DFT results

* Pb₂AlTaO₆ (Fm3̄m, no. 225), at 4.5 GPa: r2SCAN (remark: without LO-TO splitting) maximum zone-center phonon frequency (no LO-TO splitting) 862 cm-1
* NaLiRb₂S₂ (C2, no. 5): PET-OMAD-S (machine-learned potential) cell volume per atom 29 A^3/atom
* HfTiGe2O8 (I-4), at 4 GPa: LDA calculated E_g^dir 2.713 eV
* NaGeN (P6₃mc, no. 186): WC cell volume per atom 14 A^3/atom
* zinc silicon nitride (P3m1, no. 156), -0.75% [112̄0] uniaxial strain: PBEsol E_strain 0.576 meV/atom, uniaxial stress (tension positive) -2.017 GPa
* stannite Cu₂CdSnTe₄, +2.25% [100] uniaxial strain: PBEsol (remark: without LO-TO splitting) maximum zone-center phonon frequency (no LO-TO splitting) 183 cm-1 [observed: unstrained Cu2CdSnTe4 (I-42m): highest zone-centre phonon 196 cm⁻¹ (powder, Raman)]
* SrMgZn₂F₈ (Cmmm, no. 65): HSE06 calculated VBM–CBM gap 7.2 eV
* YRhTe (F4̄3m, no. 216): PBEsol elastic constant C44 48.29 GPa, VRH Poisson's ratio 0.301, longitudinal wave velocity of the polycrystalline aggregate 4.754 km/s, transverse acoustic velocity v_T in polycrystalline form 2.537 km/s, θ_D^el 299.5 K
* elpasolite-type Cs₂NaAlF₆, under biaxial strain of +2% in the (001) plane: DD-r2SCANH calculated VBM–CBM gap 12.4 eV
* Bi₂SeS (R3m, no. 160): optB88-vdW (remark: doubtful: it includes the strain energy of another functional's geometry) formation energy from the elements -0.2 eV/atom
* Li3Ag2AuF6 (C2/m): HISS+SOC conduction-band effective mass 2.28 m0
* RbScTe₂ (R3̄m, no. 166), +0.5% [11̄00] uniaxial strain: LDA E_strain 0.100 meV/atom, uniaxial stress (tension positive) 0.235 GPa